Simulation summary

HSE gives Tl2LiAlH6 (Fm-3m) a volume per atom of 12.3 Å³/atom.

r²SCAN gives RuRh2Al3 (P4/mmm) a length of lattice vector a of 2.980 Å, a c-axis length of 8.920 Å, a density of 8.130 g/cm^3 and a nearest-neighbor distance averaged over all atoms of 2.560 Å.

HSE predicts that CaBi2O6 (P-31m) (remark: doubtful: two programs disagree under PBEsol) has a calculated E_gap of 2.76 eV.

MACE-MPA-0 (machine-learned potential) gives plutonium (Fddd) (biaxially strained by +3.6% in the (010) plane) a volume per atom of 18.0 Å³/atom. Experimentally, unstrained Pu (P21/m) has a volume of 20.03 Å³/atom (diffraction).

MS1 predicts that BaAgCrTe3 (P21/m) (spins ferromagnetic) has a directional harmonic mean hole mass ⟨1/mh*⟩⁻¹ of 0.377 mₑ and a largest atomic spin magnetic moment of 3.203 μ_B.

GGA-PBEsol gives Zn4SSe2Te (Pmm2) (under an applied pressure of 2 GPa) a volume per atom of 22.2 Å³/atom.

GGA-PBEsol gives ZnIrCl6 (R-3) a calculated E_gap of 0.00 eV.

HSE gives AlPS2Se2 (P1) a bulk modulus B of 22 GPa.

GGA-PBEsol predicts that InGa3PSb3 (Amm2) (remark: without LO-TO splitting) has a highest Γ-point phonon frequency of 310 cm^-1.

GGA-PBEsol predicts that Ti3Fe4Ga (P4/mmm) (+4.5% (001) biaxial strain, out-of-plane dimension fixed) has a strain energy Es of 67.23 meV per atom and a mean in-plane stress σ∥ (positive = tensile) of 18.24 GPa.

TM predicts that Ti2CoAl5 (C2/m) has a calculated E_gap of 0.00 eV.

GGA-PBEsol gives La2FeScSe6 (Fm-3m) an E_form of -1.22 eV atom⁻¹.

MACE-MPA-0 (machine-learned potential) gives Ba2TeSe2 (I4/mmm) a volume per atom of 35.1 Å³/atom.

r2SCAN+rVV10 gives SnC2N2Se2 (P-1) (under an applied pressure of 3 GPa) (remark: doubtful) a CBM effective mass of 1.38 mₑ.

TASK predicts that Pd2Ge2TeSe (P2_1) has a density of states within about 0.4 eV of the Fermi energy of 0.225 states/eV per atom.

r²SCAN gives Co2Pt2Ni3 (C2/m) a density of states within about 0.2 eV of the Fermi energy of 0.810 states/eV per atom, a spin polarisation in the vicinity of the Fermi level of -65.51 %, a G_Hill of 94.00 GPa, an E_Hill of 247.2 GPa, a largest atomic spin magnetic moment of 2.088 μ_B and a Poisson's ratio (Voigt–Reuss–Hill average) of 0.315.

GGA-PBEsol predicts that NbVTi2O8 (C222) (in the NbWTi2O8 lattice) has a magnetic moment of 0.15 μB per atom.

HSE predicts that Y6As2P3Te (C2/m) has a calculated E_gap of 0.00 eV.

PET-OMat-S (machine-learned potential) predicts that Mn5Al6 (Immm) has an E_form of -0.23 eV atom⁻¹.

r2SCAN+rVV10 predicts that TiRh2Al5 (P2/m) has a volume per atom of 14.5 Å³/atom.

GGA-PBEsol gives Cu3Ir4 (I4/mmm) a lowest ω_opt(Γ) (< 0 if imaginary) of 54.37 cm^-1.

v2-sregTM gives NbW3S4Se4 (P-6m2) a density of states within about 0.4 eV of the Fermi energy of 0.220 states/eV per atom.

r²SCAN gives MgNi5Sn (P4/mmm) an E_form of 0.04 eV atom⁻¹.

SevenNet-l3i5 (machine-learned potential) predicts that GdNbSe4 (C2/c) (remark: without LO-TO splitting) has a highest Γ-point phonon frequency of 266 cm^-1.

HSE03 gives Po (R-3m) a calculated E_gap of 0.00 eV. When Po (R-3m) is measured, the band gap is 0 eV (β, simple rhombohedral, metallic, no gap).

SevenNet-0 (machine-learned potential) predicts that Cd5Zn2Se7 (R3m) has an E_form of -0.64 eV atom⁻¹.

GGA-PBEsol predicts that AgMnSi (P4/nmm) has an E_form of -0.04 eV atom⁻¹.

revTPSS predicts that Sc2FeAl4Ga2 (I4/mmm) (in the Sc2FeAl4Si2 lattice) has a density of states within about 0.2 eV of the Fermi energy of 0.487 states/eV per atom.

r2SCAN+SOC gives SrCa5Pt3Li3 (Cm) (remark: doubtful: the average over energy may be far from the value at the Fermi level itself, and can even change the other way) a density of states within about 0.4 eV of the Fermi energy of 0.521 states/eV per atom.

GGA-PBEsol gives Sb3Ga2N5 (I-4m2) a volume per atom of 15.0 Å³/atom.

LAK gives BiNbO4 (C2/c) a 589 nm extinction coefficient of 0.000.

HSE predicts that Zn5SeTe4 (I-4) (on the lattice of Zn5STe4) has a nearest-neighbor distance averaged over all atoms of 2.546 Å and an average of the 4 shortest interatomic distances from the Se site of 2.469 Å.